First-principles data

| Formula | Symmetry | System | Method | Remark | top zone-centre optical mode [cm-1] | measured |
|---|---|---|---|---|---|---|
| CrNbO4 | Cmmm | - | DFT-PBE | without LO-TO splitting | 702 | - |
| Ga4PAs2Sb | Amm2 | - | PET-OMat-S (machine-learned potential) | without LO-TO splitting | 315 | - |
| orthorhombic iron disulfide | - | +2% biaxial (001) strain at constant perpendicular cell length | PET-OMAD-S (machine-learned potential) | without LO-TO splitting | 431 | unstrained FeS2 (Pnnm): highest zone-centre phonon = 455 cm⁻¹ (Raman scattering) |
| hexagonal MoSSe | P-6m2 | pressure: 1 GPa | DFT (LDA) | without LO-TO splitting | 466 | MoSSe (Janus 2H-type monolayer, P3m1): highest zone-centre phonon = 444 cm⁻¹ (monolayer, 10 K, Raman) |
| cubic aluminum antimonide | - | - | DFT (LDA) | without LO-TO splitting | 322 | highest zone-centre phonon = 319 cm⁻¹ (infrared reststrahlen reflectivity) |
| CdMg3S3Se | P3m1 | - | DFT-PBEsol | without LO-TO splitting | 384 | - |
| wurtzite SiGe | - | under uniaxial strain of -2.25% in the [1-100] direction | Tersoff (force field) | without LO-TO splitting | 461 | Si0.5Ge0.5 (diamond-type random alloy, Fd-3m): highest zone-centre phonon = 490 cm⁻¹ (film, 300 K, Raman scattering) |
| tetragonal Ga2S2Te | I41md | pressure: 1 GPa | PET-OMat-S+D3(BJ) (machine-learned potential) | without LO-TO splitting | 388 | - |
| tetragonal CoRuAl2 | P4/mmm | under uniaxial strain of -3% in the [001] direction | MACE-MPA-0 (machine-learned potential) | without LO-TO splitting | 392 | - |
| hexagonal BaSrZn2Ge2 | P-6m2 | - | DFT-PBE | without LO-TO splitting | 190 | - |
| W2VSi6 | C2/m | - | PET-OMat-S (machine-learned potential) | without LO-TO splitting | 420 | - |
| rhombohedral BiRuTi2O6 | R3 | - | SevenNet-0 (machine-learned potential) | without LO-TO splitting | 544 | - |